| Formula | Space group | Functional | Result | expt. |
|---|---|---|---|---|
| InAlP2 (indium aluminum phosphide) | P-4m2 | DFT (PBEsol) | cell volume per atom 22.8 A^3/atom | - |
| GaBr2I | P63/mmc | r2SCAN meta-GGA | ε_∞ (isotropic average) 4.750; n_∞ (orientational average) 2.179 | - |
| magnesium aluminum oxide spinel | - | PET-MAD-S 1.6 (machine-learned potential) | cell volume per atom 9.4 A^3/atom | volume = 9.42 Å³/atom (diffraction) |
| Li4BaP2 (lithium barium phosphide) | R-3m | r2SCAN meta-GGA | electron effective mass m* 0.46 mₑ | - |